Compound	Space group	System	experiment	Functional	Remark	Result
Cd10SeSTe8	Pm	-	-	PW91	-	electron effective mass m* 0.06 m₀
WSiC2	R3m	Sb_Si defect, 1/7 substitution	-	r2SCAN	-	density of states within about 0.4 eV of the Fermi energy 0.410 states/eV per atom
CoTaNbO6	Cm	-	-	PBEsol	-	mass per unit volume 6.618 g/cm³; mean NN distance 1.872 Å; a 9.772 Å; length of lattice vector b 3.744 Å; lattice parameter c 6.489 Å; lattice angle β of the conventional cell 115.0 °
indium(III) antimonide-I (110)	-	d_slab = 4.6 Å	ionisation energy = 4.77 eV (single crystal, (110) face, photoelectric threshold)	PBEsol	-	VBM depth below vacuum 4.80 eV
RuAu4	R-3m	biaxially strained by +1.5% in the (0001) plane ({111} in cubic notation)	-	PBE	-	a 2.916 Å; lattice parameter c 35.30 Å
InAl4P3As2	Cm	Ge_P defect (next to 4 Al), 1/9 substitution	-	WC	doubtful: the moment doesn't fit the electron count, so bands are partly filled on this k-mesh	total magnetization of the cell 0.589 Bohr magnetons; largest local magnetic moment (spin contribution) 0.043 Bohr magnetons
lutetium tantalate (001)	P2/c	d_slab = 7.9 Å	-	PBE	-	VBM depth below vacuum 6.31 eV
NiSi	Pmmn	(010) surface, 16.3 Å film	NiSi (Pnma): work function = 4.82 eV	LDA	-	work function Φ 4.96 eV
W2MoTeS3Se2	-	2D sheet	-	revTPSS	doubtful	electron effective mass m* 0.64 m₀
ordered Cd0.5Zn0.5Se	P-4m2	V_Cd^{×} defect, 32-atom simulation cell, with respect to the elemental phases	-	PET-OMat-S (machine-learned potential)	-	E_form 3.02 eV
wurtzite magnesia (11-20)	P6_3mc	d_slab = 6.6 Å	MgO (Fm-3m): ionisation energy = 9.1 eV (UPS)	PBEsol	-	VBM depth below vacuum 5.70 eV
HfO2	Pca21	-	HfO2 (P21/c): volume = 11.53 Å³/atom (diffraction)	MACE-MPA-0 (machine-learned potential)	-	atomic volume 11.2 A^3/atom
InGaMgO4	R3m	-	-	PBE	doubtful: it includes the strain energy of another functional's geometry	formation energy per atom -1.98 eV/atom
MoGeSi	Pmn21	-	-	PET-OMat-S (machine-learned potential)	-	lowest optical-branch frequency at the BZ center (negative for an imaginary mode) 115.4 cm^-1
MoSiC2	P-4m2	P substituting for Mo, 1 in 8	-	PBEsol	doubtful: it includes the strain energy of another functional's geometry	substitution energy -0.96 eV
ordered Hf0.5Ti0.5W2	F-43m	Nb_W defect, x_Nb = 6.25%	-	revPBE	-	density of states within about 0.4 eV of the Fermi energy 0.514 states/eV per atom
Al2InGaSe4	-	2D sheet	-	PET-MAD-S 1.6 (machine-learned potential)	-	E_mix (reference: In3GaSe4 and Al3GaSe4 sheets of the same type) -7.893 meV/atom
Sr2CuO3	Immm	-	-	optB86b-vdW	-	density of states within about 0.2 eV of the Fermi energy 0.117 states/eV per atom
ordered Ba0.5Sr0.5Al4	C2/m	In_Al defect (site 3 of 3), 1/24 substitution	-	PBE+D3(BJ)	doubtful: it includes the strain energy of another functional's geometry	substitution energy 0.00 eV
luzonite-type In0.25Ga0.75P	P-43m	-	-	PET-MAD-S 1.6+D3(BJ) (machine-learned potential)	-	arithmetic mean of the Voigt and Reuss shear moduli 44.57 GPa; isotropic Young's modulus in the Voigt–Reuss–Hill (VRH) scheme 112.3 GPa; ΔE_mix vs. F-43m InP and F-43m GaP 23.05 meV/atom; Poisson's ratio from the Hill-averaged bulk and shear moduli 0.259; Vickers hardness HV from an empirical formula 6.731 GPa; isotropic aggregate VP 5.597 km/s
cubic gallium antimonide	-	Ge_Ga defect, x_Ge = 12.5%	-	PBEsol	-	a 6.148 Å; mean dopant-site bond length (CN = 4) 2.713 Å; relative change in mean atomic volume 1.693 %
lanthanum hexaboride	Pm-3m	V_La^{×} defect, supercell of 28 atoms, under lanthanum-rich conditions	-	PET-MAD-S 1.6 (machine-learned potential)	-	E_form 4.48 eV
CuInSe2	P3m1	(11-20) surface, 4.1 Å film	-	PBE+D3(BJ)	doubtful: it includes the strain energy of another functional's geometry	specific surface energy 0.45 J/m²
W2MoGe2Si4	C2/m	-	-	PBEsol	-	calculated bandgap 0.00 eV
ordered Al0.75In0.25P	P-43m	-	-	WC	-	formation energy per atom -0.49 eV/atom
ordered Ga0.75Al0.25As (010)	Cm	d_slab = 6.1 Å	-	HSE06@PBE	-	VBM depth below vacuum 5.73 eV
InGa2Sb3	Imm2	-	-	PBEsol	-	atomic volume 30.5 A^3/atom
lead metasilicate	Pm-3m	-	-	HSE06@PBE	-	calculated bandgap 2.94 eV
Li2AgSn	Fm-3m	-	-	r2SCAN	doubtful	density of states within about 0.4 eV of the Fermi energy 0.263 states/eV per atom
ordered Ba0.75Sr0.25Si2	R32	Zn_Si defect (site 2 of 2), 1/16 substitution	-	PBE	-	calculated energy gap between occupied and unoccupied states 0.000 eV
ordered Hf0.75Ti0.25C (110)	P4/mmm	d_slab = 6.8 Å	-	PET-MAD-S 1.6 (machine-learned potential)	-	specific surface energy 1.86 J/m²
chalcopyrite ZGP	I-42d	-	bulk modulus = 79 GPa (energy-dispersive x-ray diffraction in a diamond anvil cell)	LDA	-	B0 90 GPa